At the HSE06@PBE level, SnZr2SiO8 in P-42m (at 7.5 GPa) shows a computed minimum direct band gap of 4.883 eV.
According to DFT (PBE), Al₂PCl in P6̄m2 (lattice parameters set to Ga₂PCl values) has a computed minimum direct band gap of 0.923 eV.
According to HSE06@PBE, Sn2Ge2Se3Te in Pm (-0.8% uniaxial strain along [010]) has a computed minimum direct band gap of 0.959 eV.
At the WC level, ScCu3In2O6 in C2/m (+0.8% biaxial strain in the (001) plane) shows a computed minimum direct band gap of 1.114 eV.
As measured, Si (Fd-3m) at ambient pressure has a smallest direct gap of 3.4 eV (300 K). At the hybrid DFT (HSE06) level, diamond-cubic Si in Fd3̄m (pressurized to 8 GPa) shows a computed minimum direct band gap of 3.375 eV.
Experiment gives unstrained SiC (3C, F-43m) a smallest direct gap of 6.0 eV (298 K). At the hybrid DFT (HSE06) level, SiC in P3m1 (under biaxial strain of +1.5% in the (101̄0) plane) shows a computed minimum direct band gap of 3.877 eV.
At the hybrid DFT (HSE06) level, a sheet of In3GaSe3S shows a computed minimum direct band gap of 2.378 eV.
At the DFT (PBEsol) level, InGaAlP₃ in P3m1 (lattice parameters set to InGaAlAs₃ values) shows a computed minimum direct band gap of 0.393 eV.
Experiment gives In0.75Ga0.25P (P63mc) a band gap of 1.6 eV (nanostructure, 10 K, photoluminescence assigned to band-to-band emission). At the PBE0@PBE level, In₃GaP₄ in P4̄3m (uniaxial [110] strain of -2%) shows a computed minimum direct band gap of 1.878 eV.
According to GW (G₀W₀@PBE), YScSi₂O₇ in C2 has a computed minimum direct band gap of 7.706 eV.
At the HSE03 level, ZnCl₂ in R3̄m shows a computed minimum direct band gap of 5.583 eV.
Experimentally, ZnGa2Se4 (I-4) has a band gap of 2.2 eV (defect chalcopyrite, 298 K, approximate). According to DFT (PBE), defect chalcopyrite ZnGa₂Se₄ has a computed minimum direct band gap of 1.380 eV.
In the lab, MgZn2O3 (alloy, P63mc) shows a band gap of 3.99 eV (film, optical transmission). At the HSE06@PBE level, MgZn2O3 in P3m1 (+1.5% biaxial strain in the (0001) plane, other dimensions held) shows a computed minimum direct band gap of 2.936 eV.
At the DFT (PBEsol) level, AlBN₂ in P3m1 (under biaxial strain of -1.2% in the (0001) plane) shows a computed minimum direct band gap of 5.078 eV.
At the DFT (PBEsol) level, HfTiO₄ in I4̄m2 shows a computed minimum direct band gap of 2.445 eV.
According to HSE06@PBE, CO₂ in Ima2 has a computed minimum direct band gap of 9.633 eV.
At the DFT (r2SCAN) level, a two-dimensional structure of PbBi₂Se₄ (+1% in-plane uniaxial strain perpendicular to the shortest lattice vector) shows a computed minimum direct band gap of 1.417 eV.
In the lab, unstrained Hg2GeSe4 (low-temperature tetragonal, I-4) shows a band gap of 1.17 eV. According to DFT (r2SCAN), Hg₂GeSe₄ in I4̄ (under biaxial strain of +0.5% in the (100) plane) has a computed minimum direct band gap of 0.786 eV.
According to GW (G₀W₀@PBEsol), Zn₃S₂Se in P3m1 (under biaxial strain of -2.4% in the (112̄0) plane) has a computed minimum direct band gap of 2.350 eV.
At the DFT (PBE) level, Mg₃Cd₄S₂Se₅ in R3m (lattice parameters set to Mg₃Zn₄S₂Se₅ values) shows a computed minimum direct band gap of 1.038 eV.
According to DFT (r2SCAN), Pb₅SeTe₄ in I4/mmm has a computed minimum direct band gap of 0.841 eV.
According to GLLB-SC, 2H-CuAlO₂ (uniaxial [0001] strain of -3%) has a computed minimum direct band gap of 4.564 eV.
According to HSE06@PBE, SnSi₅C₆ in P3m1 (+1.5% (101̄0) biaxial strain, out-of-plane dimension fixed) has a computed minimum direct band gap of 3.425 eV.
According to SCAN, Al₄AsSb₃ in I4̄2m (under biaxial strain of -2.4% in the (001) plane) has a computed minimum direct band gap of 1.339 eV.
At the HSE06@PBE level, HfZrO₄ in P4̄m2 (uniaxial [110] strain of +2%) shows a computed minimum direct band gap of 6.213 eV.
According to hybrid DFT (HSE06), Ge₂SbGaS₅ in P3m1 has a computed minimum direct band gap of 0.832 eV.
At the PBEsol0 level, ScBiAl2O6 in R3 shows a computed minimum direct band gap of 4.874 eV.
According to rSCAN, InGaSe₂ in P6̄m2 has a computed minimum direct band gap of 0.809 eV.
At the DFT (PBE) level, HfGeTi2O8 in P2 shows a computed minimum direct band gap of 2.808 eV.
According to PBE+D3(BJ), NaHZnSiO4 in P212121 (+0.75% biaxial strain in the (100) plane) has a computed minimum direct band gap of 3.593 eV.
According to DFT (PBE), ZnPtO₃ in Cmcm (pressurized to 4 GPa) has a computed minimum direct band gap of 1.471 eV.
Experiment gives unstrained RbBr (Fm-3m) a band gap of 7.7 eV (single crystal). At the GW (G₀W₀@PBE) level, B2 RbBr (lattice parameters set to CsBr values) shows a computed minimum direct band gap of 6.390 eV.